DFT results

| Formula | Symmetry | Case | Theory | Remark | Result | measured |
|---|---|---|---|---|---|---|
| K2Te | Fm-3m | - | r²SCAN | - | mean atomic volume 45.5 Å³ per atom | volume 45.15 Å³/atom (diffraction) |
| hexagonal WO3 | P6/mmm | -0.5% uniaxial strain along [11-20] | GGA-PBE | - | conduction-band effective mass 0.26 mₑ | unstrained WO3 (P21/c): electron mass 0.9 m_e (298 K, approximate value) |
| BaGeF6 | R-3m, no. 166 | +2.4% biaxial strain parallel to (0001) | MACE-MPA-0 (machine-learned potential) | - | min. optical phonon freq. at Γ (imag. as negative) 47.30 1/cm | - |
| W7Mo | P-4m2 | +3% uniaxial strain along [110] | r²SCAN | - | DOS near E_F (about ±0.2 eV) 0.321 states/eV per atom; strain energy per atom 13.06 meV per atom; σ_uniaxial (tensile > 0) 8.533 GPa | - |
| Ge2SiN4 | Imma, no. 74 | - | HSE | - | computed band gap 3.64 eV | - |
| rock-salt CdTe | Fm-3m, no. 225 | - | PW91 | - | DOS near E_F (about ±0.2 eV) 0.446 states/eV per atom; mean carrier speed at the Fermi energy 5.412 10⁵ m/s | - |
| NaBiF2Br2 | P4mm | +2% biaxial strain in the (001) plane | GGA-PBE | - | strain energy per atom 2.208 meV per atom; average of the two in-plane principal stresses (tension taken as positive) 0.972 GPa | - |
| Pd2Ag3 | P4/mmm, no. 123 | - | LDA | - | min. optical phonon freq. at Γ (imag. as negative) 61.81 1/cm | - |
| GePbCSn | P-4m2, no. 115 | - | PET-OMat-S (machine-learned potential) | - | mean atomic volume 24.1 Å³ per atom | - |
| Bi2ScAlO6 | P4/mmm, no. 123 | at 8 GPa | GGA-PBE | - | conduction-band effective mass 0.17 mₑ | - |
| TaN | P-62m, no. 189 | +2% biaxial strain parallel to (0001) | GGA-PBEsol | doubtful: the k-mesh, or the interpolation on it, may be too coarse | DOS near E_F (about ±0.2 eV) 0.099 states/eV per atom | - |
| In2GaAlP4 | P-4m2 | +1% biaxial strain in the (001) plane, other dimensions held | HSE06@PBE | - | computed band gap 1.93 eV | unstrained Al0.25Ga0.25In0.5P (alloy, F-43m): band gap 2.25 eV (disordered alloy, at direct-indirect crossover composition) |
| cubic TiS2 | - | - | PBE+D3(BJ) | - | a-axis length 9.600 angstrom; density 3.362 g/cm3; avg. NN distance r_NN 2.410 angstrom; minimum nearest-neighbour distance for Ti 2.410 angstrom | TiS2 (hexagonal, P-3m1): density 3.22 g/cm³ |
| Ni3Sn3Bi | Cm, no. 8 | - | GGA-PBE | - | ⟨d_NN⟩ (Bi site, 6-fold coordination) 2.829 angstrom | - |
| Hg3S2Te | C2, no. 5 | C2 atomic arrangement with 13% mixed pairs | PBE+D3(BJ) | - | density 8.313 g/cm3; avg. NN distance r_NN 2.488 angstrom; a-axis length 7.455 angstrom; b lattice parameter 4.371 angstrom; c 19.46 angstrom; conventional unit cell angle β 90.60 ° | - |
| Mn2Al4O9 | Pbam | - | r²SCAN | - | magnetic moment 0.53 Bohr magnetons per atom | - |
| VW3 | Cmmm, no. 65 | +1% biaxial strain parallel to (001) | GGA-PBE | - | DOS near E_F (about ±0.2 eV) 0.497 states/eV per atom; strain energy per atom 4.622 meV per atom; average of the two in-plane principal stresses (tension taken as positive) 4.504 GPa | - |
| YHfFe4 | F-43m, no. 216 | - | PET-OMat-S (machine-learned potential) | - | Voigt–Reuss–Hill shear modulus 52.15 GPa; isotropic Young's modulus in the Voigt–Reuss–Hill (VRH) scheme 131.2 GPa; elastic modulus C11 151.2 GPa; elastic modulus C12 59.99 GPa; elastic modulus C44 57.05 GPa; ν_H 0.258 | - |
| AlB3N2As2 | Pmm2 | - | LDA | - | computed band gap 0.32 eV | - |
| ordered Ge0.25Si0.75C | P3m1, no. 156 | - | LDA | - | computed band gap 1.93 eV | - |
| ordered Ge1.5Si1.5N4 | P-6, no. 174 | - | GGA-PBE | doubtful | hole effective mass (harmonic mean over directions) 4.517 mₑ | - |
| ordered HgSe0.5Te0.5 | R-3m, no. 166 | - | GGA-PBEsol | - | E_form -0.07 eV/atom | - |
| In2AlSb3 | P3m1, no. 156 | - | MACE-MPA-0 (machine-learned potential) | - | mean atomic volume 34.0 Å³ per atom | - |
| BaSrTi2O6 | P4/mmm, no. 123 | P4/mmm atomic arrangement with 67% mixed pairs | PET-OMat-S+D3(BJ) (machine-learned potential) | - | relative energy E_rel (reference: Fm-3m ordering) -3.106 meV per atom | - |
| AlBN2 | Imm2, no. 44 | - | LDA | - | computed smallest valence-to-conduction band gap at the same k-point 2.651 eV | - |
| ordered AlP0.75Sb0.25 | Cm, no. 8 | - | r²SCAN | - | mean atomic volume 22.5 Å³ per atom | - |
| ordered Ge0.75Sn0.25 | P-4m2, no. 115 | - | PET-MAD-S 1.6 (machine-learned potential) | - | mean atomic volume 26.0 Å³ per atom | - |
| ordered Mo0.25W0.75S2 | R3m, no. 160 | -2.25% biaxial strain parallel to (0001) | PBE+D3(BJ) | - | min. optical phonon freq. at Γ (imag. as negative) 137.9 1/cm; average high-frequency dielectric constant 11.84; directionally averaged long-wavelength refractive index 3.442 | - |
| GeSi4C4Sn | Imm2, no. 44 | -1.5% biaxial strain parallel to (001) | GGA-PBEsol | doubtful: the k-mesh, or the interpolation on it, may be too coarse | DOS near E_F (about ±0.2 eV) 0.145 states/eV per atom | - |
| Fe7Co4Pd3 | P4/mmm, no. 123 | keeping the Fe7Co4Ni3 lattice | GGA-PBE | - | magnetic moment 1.94 Bohr magnetons per atom | - |
| TaInPCl | - | 2D slab, isotropic in-plane strain of +3% | HSEsol | - | work function φ 4.54 eV | - |
| TiSn3S4Se4 | Cm, no. 8 | -1.5% [100] uniaxial strain | GGA-PBEsol | - | mean atomic volume 23.8 Å³ per atom | - |